First-principles data

InN6Sc2Y3 [#12] was studied in r2SCAN0, where its volume equals 13.1 Å^3/atom.

CuIrMgSc [#216] was studied in mBEEF, where its volume equals 15.8 Å^3/atom.

Au2CsK2RbSb2 [#6] (under biaxial strain of -1.5% in the (001) plane, other dimensions fixed) was studied in PET-MAD-S 1.6 (machine-learned potential), where its strain energy Es equals 1.943 meV per atom and its mean in-plane stress σ∥ (positive = tensile) equals -0.559 GPa.

Within PBEsol, C3MoSi2 [#119] is found to have an elastic stiffness c33 of 372.6 GPa, an elastic stiffness c44 of 85.36 GPa, a ν (Hill average) of 0.327, a polycrystalline longitudinal sound velocity of 8.471 km s⁻¹, an aggregate shear-wave velocity VS of 4.297 km s⁻¹ and an elastic Debye temperature θD of 641.2 K.

BeCdGeS4 [#82] was studied in r2SCAN, where its computed energy gap equals 2.70 eV.

GdCo2Ge2 [I4/mmm] was studied in LDA (remark: not the ground state), where its magnetic moment per atom equals 1.41 μB/atom.

AlBN2 [#115] was studied in r2SCAN (remark: doubtful: two programs disagree under PBEsol), where its κL along the c axis at 300 K equals 85.62 W/(m·K).

full-Heusler Co2MnSi (ε_biax = +3% in the (110) plane) was studied in WC, where its computed energy gap equals 0.00 eV. When unstrained Co2MnSi (full-Heusler, Fm-3m) is measured, the band gap is 0 eV (metallic, no gap).

Within r2SCAN+rVV10, rutile O2Sn [#136] (sheared by +3% between the [100] and [001] axes) is found to have a strain energy Es of 3.429 meV per atom and a shear stress component of 3.042 GPa.

Au3Ni [#123] (ε_biax = -4.5% in the (001) plane) was studied in r2SCAN, where its lowest optical phonon frequency at Γ (imaginary shown as negative) equals 49.08 cm⁻¹.

GeTeSe [P3m1] was studied in vdW-DF3-opt2 (remark: doubtful: the cell and its end members may not have kept one structure), where its mixing energy relative to GeTe2 and GeSe2 in the P-3m1 structure equals 45.42 meV per atom.

Within r2SCAN, hcp Au [#194] is found to have a volume of 17.6 Å^3/atom. As measured, it has a volume of 17.77 Å³/atom (diffraction).

Within MACE-MPA-0 (machine-learned potential), HKNaP [#156] is found to have an enthalpy of formation of -0.36 eV atom⁻¹.

BaZrPb2O6 [P4mm] was studied in mBJ, where its effective mass of electrons equals 0.24 m0.

Within PBEsol+D3(BJ), Na2BrF [P4/mmm] (remark: doubtful: the cell and its end members may not have kept one structure) is found to have a mixing energy relative to NaF and NaBr in the Fm-3m structure of 221.2 meV per atom.

NaAcSbH [P-6m2] (+1% uniaxial strain along [0001]) was studied in HSE06, where its lattice parameter along the a axis equals 4.838 Å, its length of lattice vector c equals 4.674 Å, its theoretical density equals 6.534 g/cm^3, its average nearest-neighbor distance equals 2.565 Å, its shortest Sb–neighbor distance in the first coordination shell equals 2.793 Å and its maximum first-shell Sb–neighbour separation r_max equals 2.793 Å.

Within PBEsol, Cd2PbSeTe2 [#8] (+1.5% uniaxial strain parallel to [010]) is found to have a computed energy gap of 1.17 eV.

AlIn2PSb2 [#119] was studied in LDA, where its bulk modulus equals 56 GPa.

LiTaRuSi [F-43m] was studied in SCAN, where its volume equals 13.3 Å^3/atom.

C3Ti2V [#123] was studied in r2SCAN, where its enthalpy of formation equals -0.88 eV atom⁻¹.

C2CoN2S2 [#12] (at 2 gigapascals) was studied in PBEsol+DMFT, where its computed energy gap equals 2.30 eV. Measurements on C2CoN2S2 (C2/m) at ambient pressure find a band gap of 3.2 eV (powder, diffuse reflectance).

Within PBEsol, Ba2CdWO6 [I4/m] (at 2 GPa) is found to have a computed energy gap of 3.16 eV.

CsCl-type MnRh (ε_biax = +0.8% in the (110) plane) was studied in r2SCAN, where its density of states N(E) averaged over approximately EF ± 0.2 eV equals 0.845 states/eV per atom, its average Fermi velocity equals 3.987 10⁵ m/s, its near-EF spin polarization equals 65.70 %, its max. atomic spin moment ms equals 3.783 Bohr magnetons, its strain energy Es equals 1.971 meV per atom and its mean in-plane stress σ∥ (positive = tensile) equals 2.583 GPa. Experimentally, unstrained MnRh (tetragonal CuAu (L1_0) type, P4/mmm) has an ordered moment of 2.3 μB (for Mn, 77 K, neutron diffraction).

epsilon-InSe was studied in r2SCAN+D3(BJ), where its enthalpy of formation equals -0.67 eV atom⁻¹. Experimentally, InSe (phase not stated) has a formation enthalpy of -120 kJ/mol.

Al3AsInN3 [#6] (at 8 gigapascals) was studied in PET-OMAD-S (machine-learned potential), where its lowest optical phonon frequency at Γ (imaginary shown as negative) equals 78.30 cm⁻¹.

AuGeMn2 [#123] was studied in HSE03, where its magnetic moment per atom equals 2.17 μB/atom.

Within rMS-RPBEl, BaCuGa2Zn [#119] (with the lattice vectors of BaAuZnGa2) is found to have a density of states N(E) averaged over approximately EF ± 0.2 eV of 0.623 states/eV per atom.

Within LDA, I6Rb2Se [#225] is found to have a volume of 36.2 Å^3/atom.

AsGaInP [#160] (ε_biax = -1.5% in the (0001) plane) was studied in PBEsol, where its volume equals 23.5 Å^3/atom.

L12 MnPt3 [#221] was studied in optB86b-vdW, where its density of states N(E) averaged over approximately EF ± 0.4 eV equals 0.812 states/eV per atom, its near-EF spin polarization equals 34.83 % and its max. atomic spin moment ms equals 3.667 Bohr magnetons. As measured, MnPt3 (Pm-3m) has an ordered moment of 3.64 μB (Cu3Au type, for Mn).

Within rev-vdW-DF2, BeTe2Zn [#115] is found to have a computed energy gap of 1.61 eV.

AlGaInSc [#47] was studied in revTPSS, where its computed energy gap equals 0.00 eV.